{"formula": "Cd2SSe", "sg": "R-3m", "xc": "PW91", "volume [Å³/atom]": 22.2}
{"formula": "cadmium metasilicate", "sg": "R32, No. 155", "experimental value": "CdSiO3 (P21/c): volume = 12.62 Å³/atom (293 K, diffraction)", "xc": "AM05", "volume [Å³/atom]": 10.3}
{"formula": "W₅Mo₂", "sg": "Fmmm, No. 69", "xc": "PET-OMAD-S (machine-learned potential)", "volume [Å³/atom]": 15.6}
{"formula": "Cu₆Br₂FI₃", "sg": "P31m, No. 157", "xc": "LDA", "volume [Å³/atom]": 22.2}
{"formula": "SrInSn", "sg": "P6₃/mmc, No. 194", "xc": "r²SCAN", "volume [Å³/atom]": 31.6}
{"formula": "Zr6C2PN", "sg": "R3", "xc": "GGA-PBE", "volume [Å³/atom]": 16.4}
{"formula": "AlGaPAs", "sg": "Pm, No. 6", "xc": "GGA-PBEsol", "volume [Å³/atom]": 21.5}
{"formula": "ScIn3O6", "sg": "Pc", "xc": "r²SCAN", "volume [Å³/atom]": 12.2}
{"formula": "NiAg", "sg": "Pm-3m", "xc": "EAM (force field)", "volume [Å³/atom]": 14.5}
{"formula": "RbPb₂AsBr₂", "sg": "P6̄m2, No. 187", "xc": "r2SCAN+rVV10", "volume [Å³/atom]": 32.9}
{"formula": "AlIn3O6", "sg": "Cm", "xc": "GGA-PBE", "volume [Å³/atom]": 12.7}
{"formula": "alpha-titanium", "sg": "P6₃/mmc, No. 194", "experimental value": "volume = 17.66 Å³/atom (diffraction)", "xc": "PET-OMat-S (machine-learned potential)", "volume [Å³/atom]": 17.3}
{"formula": "Co₂NiCl₅Br", "sg": "Cm, No. 8", "xc": "vdW-DF2", "volume [Å³/atom]": 23.4}
{"formula": "InAlO₃", "sg": "P6₃/mmc, No. 194", "xc": "GGA-PBEsol", "volume [Å³/atom]": 10.9}
{"formula": "B20 PtAl", "xc": "GGA-PBEsol", "volume [Å³/atom]": 14.4}
{"formula": "zinc-blende indium monophosphide", "sg": "F4̄3m, No. 216", "experimental value": "volume = 25.41 Å³/atom (diffraction)", "xc": "CHGNet 0.3.0 (machine-learned potential)", "volume [Å³/atom]": 26.4}
{"formula": "HfSSe", "sg": "P3m1, No. 156", "xc": "PET-OMat-S+D3(BJ) (machine-learned potential)", "volume [Å³/atom]": 22.9}
{"formula": "In₃AsSbP", "sg": "Cmc2₁, No. 36", "xc": "PET-OMat-S (machine-learned potential)", "volume [Å³/atom]": 25.7}
{"formula": "MnP-type CrP", "sg": "Pnma", "experimental value": "volume = 12.47 Å³/atom (diffraction)", "xc": "GGA-PBE", "volume [Å³/atom]": 12.2}
{"formula": "Rb2FCl", "sg": "P4/mbm", "xc": "SevenNet-0 (machine-learned potential)", "volume [Å³/atom]": 29.0}
{"formula": "zinc germanium dinitride", "sg": "R3m, No. 160", "experimental value": "ZnGeN2 (Pna21): volume = 11.40 Å³/atom (diffraction)", "xc": "GGA-PBEsol", "volume [Å³/atom]": 11.5}
{"formula": "GaAlAs₂", "sg": "Cm, No. 8", "xc": "GGA-PBEsol", "volume [Å³/atom]": 23.0}
{"formula": "MgO", "sg": "Fm-3m", "experimental value": "volume = 9.34 Å³/atom (296 K, diffraction)", "xc": "LDA", "volume [Å³/atom]": 9.0}
{"formula": "Hf2ZrWO8", "sg": "P-4m2", "xc": "GGA-PBE", "volume [Å³/atom]": 10.9}
{"formula": "In₆C₃TeS₂", "sg": "Cm, No. 8", "xc": "MACE-MPA-0 (machine-learned potential)", "volume [Å³/atom]": 23.0}
{"formula": "Cd₂ZnHgTe₄", "sg": "Cm, No. 8", "xc": "SevenNet-0+D3(BJ) (machine-learned potential)", "volume [Å³/atom]": 33.0}
{"formula": "BaSrCa₂F₈", "sg": "P2/m, No. 10", "xc": "SevenNet-0+D3(BJ) (machine-learned potential)", "volume [Å³/atom]": 16.0}
{"formula": "Cd₃SSeTe", "sg": "Cm, No. 8", "xc": "GGA-PBEsol", "volume [Å³/atom]": 28.8}
{"formula": "Hf₃CN₂", "sg": "Immm, No. 71", "xc": "GGA-PBEsol", "volume [Å³/atom]": 11.7}
{"formula": "Al₂Ga₂P₃As", "sg": "Cm, No. 8", "xc": "GGA-PBE", "volume [Å³/atom]": 21.6}
{"formula": "Ba₂MgInGe₂", "sg": "Pmm2, No. 25", "xc": "r²SCAN", "volume [Å³/atom]": 31.5}
{"formula": "hafnium titanate", "sg": "P4̄2₁m, No. 113", "xc": "LDA", "volume [Å³/atom]": 11.1}